{"compound": "cubic AlN", "space_group": "F4̄3m", "method": "LDA", "volume [Å³ per atom]": 10.2, "expt.": "AlN (P63mc): volume 10.43 Å³/atom (diffraction)"}
{"compound": "CdCl2-type MnCl₂", "method": "optB86b-vdW", "volume [Å³ per atom]": 22.4}
{"compound": "tetragonal CsO₂", "space_group": "I4/mmm", "method": "PBEsol", "volume [Å³ per atom]": 22.4, "expt.": "volume 24.55 Å³/atom (diffraction)"}
{"compound": "monoclinic LuCd₄O₁₀B₃", "space_group": "Cm", "method": "revPBE+D3", "volume [Å³ per atom]": 12.0, "expt.": "volume 11.77 Å³/atom (293 K, diffraction)"}
{"compound": "antifluorite Mg₂Ge", "space_group": "Fm3̄m", "method": "HSE06", "volume [Å³ per atom]": 21.7}
{"compound": "chalcopyrite ZnSiP₂", "method": "optB86b-vdW", "volume [Å³ per atom]": 19.1}
{"compound": "zinc-blende ZnTe", "method": "r2SCANh", "volume [Å³ per atom]": 28.6, "expt.": "volume 28.22 Å³/atom (diffraction)"}
{"compound": "wulfenite (MoPbO₄)", "space_group": "I4₁/a", "method": "r2SCANh", "volume [Å³ per atom]": 14.9, "expt.": "volume 14.88 Å³/atom (diffraction)"}